Calculated properties

Task: estimate the DFT (PBEsol) result for Rb$_{2}$PbCd$_{2}$Te$_{4}$ (C2/m).
Answer: transverse acoustic velocity v$_{T}$ in polycrystalline form 1.411 km/s and Debye temperature derived from elastic moduli 141.9 K

Q: What does DFT (LDA) give for CdP$_{2}$ (P6$_{3}$/mmc) (remark: doubtful: it relaxed to a cell whose proportions differ from the given one's by over 8%; without LO-TO splitting)?
A: The highest-frequency Γ mode without LO–TO splitting is 507 cm-1.
In the lab, CdP2 (P43212) shows a highest zone-centre phonon of 465.7 cm⁻¹ (single crystal, infrared reflectance).

Task: estimate the hybrid DFT (HSE06) result for Ga3AlSb4 (P-43m) (at 8 GPa).
Answer: computed smallest direct gap 1.293 eV

Q: What does DFT (r2SCAN) give for Mo$_{2}$P$_{3}$ (P$\bar{6}$m2)?
A: The phonon contribution to the basal-plane electrical resistivity at 300 K is 16.96 μΩ cm, the phonon-limited resistivity along the c axis at 300 K is 351.8 μΩ cm, the electron-phonon coupling constant λ is 0.192 and the electron MFP at 300 K is 12.54 nm.

Task: estimate the DFT (r2SCAN) result for V$_{3}$Ge (P4/mmm).
Answer: formation energy from the elements -0.30 eV atom⁻¹
In the lab, V3Ge (cubic, Pm-3n) shows a formation enthalpy of -141.2 kJ/mol (298 K).

Task: estimate the DFT (r2SCAN) result for CaZr$_{2}$TeO$_{8}$ (Cmmm) (+3% biaxial strain in the (001) plane).
Answer: volume per atom 13.4 Å³ per atom

Task: estimate the hybrid DFT (HSE06) result for ZnCd$_{2}$Se$_{3}$ (Cc).
Answer: computed energy band gap 1.75 eV
When ZnCd2Se3 (alloy, P63mc) is measured, the band gap is 1.99 eV (295 K, photoluminescence).

Task: estimate the GFN1-xTB (tight binding) result for Nb$_{3}$SeS$_{5}$ (R3) (remark: doubtful: it relaxed to a cell whose proportions differ from the given one's by over 8%).
Answer: volume per atom 16.1 Å³ per atom

Q: What does DFT (PBEsol) give for SrCa$_{2}$N$_{2}$ (P$\bar{3}$m1)?
A: The direction-averaged hole mass m$_{h}$ (harmonic mean) is 1.418 mₑ, the arithmetic mean of the Voigt and Reuss shear moduli is 30.52 GPa, the Hill-averaged Young's modulus is 79.82 GPa, the elastic modulus C$_{11}$ is 126.7 GPa and the elastic modulus C$_{12}$ is 53.53 GPa.

Task: estimate the PET-OMAD-S (machine-learned potential) result for D1a MoNi$_{4}$.
Answer: K$_{0}$ 230 GPa

Q: What does hybrid DFT (HSE06) give for ScAlO$_{3}$ (Pmn2$_{1}$) (on the lattice of GaAlO3)?
A: The computed energy band gap is 5.07 eV.

Task: estimate the WC result for Cd2SeTe (I-42d) (remark: doubtful: it includes the strain energy of another functional's geometry).
Answer: formation energy from the elements -0.46 eV atom⁻¹

Q: What does DFT (PBEsol) give for BaGeP$_{2}$ (I$\bar{4}$2d)?
A: The formation energy from the elements is -0.59 eV atom⁻¹.

Q: What does sX-LDA give for B$_{3}$PAsSb (P3m1)?
A: The computed energy band gap is 0.75 eV.

Task: estimate the DFT (PBEsol) result for ScCoSi (P4/nmm).
Answer: elastic modulus C$_{33}$ 183.7 GPa, elastic modulus C$_{44}$ 65.49 GPa, Poisson's ratio (Voigt–Reuss–Hill average) 0.259, speed of sound (longitudinal, polycrystalline) 6.817 km/s, transverse acoustic velocity v$_{T}$ in polycrystalline form 3.889 km/s and Debye temperature derived from elastic moduli 524.7 K

Q: What does optB88-vdW give for NbZrGe$_{2}$As$_{2}$ (P4mm)?
A: The formation energy from the elements is -0.54 eV atom⁻¹.